* tetragonal Sr2RuS4 (space group I4/mmm, no. 139), at 1 GPa: r²SCAN ΔV/V -1.338 %
* tetragonal ZrIrAs (space group P4/nmm, no. 129): r²SCAN density 9.876 g/cc, mean nearest-neighbour (NN) spacing 2.692 Å
* triclinic NbI5 (space group P-1, no. 2), at 8 GPa: HSE12 theoretical direct gap Eg,dir 0.935 eV
* orthorhombic In3GaAl2As6 (space group C222, no. 21): r²SCAN ΔEf -0.47 eV/atom
* cubic Nb6MnMg (space group Pm-3, no. 200), -1.6% uniaxial strain along [111]: HSE atomic volume 17.0 Å3/atom
* delafossite CuGaO2 (space group R-3m), +1.5% uniaxial strain along [11-20]: PBE0 theoretical band gap 3.11 eV; vs observed: unstrained CuGaO2 (R-3m): band gap = 2.55 eV (powder, optical absorption)
* orthorhombic Co2NiPtAl4 (space group Pmm2, no. 25): r²SCAN (remark: doubtful) atomic volume 12.4 Å3/atom
* tetragonal Gd2PdAl4Si2 (space group I4/mmm, no. 139): GGA-PBEsol density 5.790 g/cc, mean nearest-neighbour (NN) spacing 2.646 Å, a-axis lattice constant 4.161 Å, c-axis lattice parameter 19.38 Å, mean distance d_avg of the 8 nearest atoms from the Pd site 2.507 Å
* Na2InGaTe4 (space group Pmm2): SG4 atomic volume 35.6 Å3/atom
* cubic Ti3Ru (space group Fm-3m, no. 225): SCAN density of states within about 0.2 eV of the Fermi energy 0.745 states/eV per atom, avg. Fermi velocity vF 4.054 10⁵ m/s, spin polarization near the Fermi level -7.53 %, max. atomic spin moment ms 1.379 μB
* monoclinic Cu2ZnGeTe3Se (space group Cm, no. 8), P1 order with 50% unlike pairs: HSE (remark: doubtful: it includes the strain energy of another functional's geometry) E_rel (reference: Cm ordering, 50% unlike pairs) -0.081 meV per atom
* trigonal Ge2Ga2S5 (space group P-3m1, no. 164), -3.6% biaxial strain in the (0001) plane: rev-vdW-DF2 density of states within about 0.2 eV of the Fermi energy 0.148 states/eV per atom, elastic strain energy 22.89 meV per atom, average in-plane stress (tensile positive) -5.418 GPa